First-principles data

Calculations on Cs2IrTlH6 [Fm-3m] with HSE06 yield a V/N of 17 A^3/atom. Calculations on cubic LiCaAl6 intermetallic [Fm-3m] with r2SCAN yield a V/N of 18 A^3/atom. With HSE06+D3, we obtain for rhombohedral Si2H [R-3m] a V/N of 17 A^3/atom. Calculations on rhombohedral calcium manganese oxide (Ca4MnO6) [R-3c] with r2SCAN yield a V/N of 12 A^3/atom. With r²SCAN+U, we obtain for tetragonal lithium nickel fluoride (Li3NiF4) [I4/mmm] a V/N of 9 A^3/atom. Calculations on orthorhombic lanthanum tungsten oxide (La2W3O12) [Pbcn] with r2SCAN yield a V/N of 24 A^3/atom. Calculations on cubic sodium beryllium vanadium fluoride (Na2BeVF6) [Fm-3m] with r²SCAN+U yield a V/N of 11 A^3/atom. Calculations on monoclinic AlNbO4 [C2/m] with r2SCAN yield a V/N of 12 A^3/atom. When LiInSn (F-43m) is measured, the volume is 24.80 Å³/atom (diffraction). With r2SCAN, we obtain for half-Heusler LiInSn a V/N of 25 A^3/atom. Calculations on hexagonal magnesium niobium boride (MgNbB4) [P6/mmm] with r2SCAN yield a V/N of 9 A^3/atom. Calculations on orthorhombic Ti2MoGa intermetallic [Cmcm] with r2SCAN yield a V/N of 16 A^3/atom. In the lab, BaTiO3 (P63/mmc) shows a volume of 13.21 Å³/atom (296 K, diffraction). With r²SCAN+rVV10, we obtain for hexagonal BaTiO3 [P63/mmc] (no spin) a V/N of 13 A^3/atom.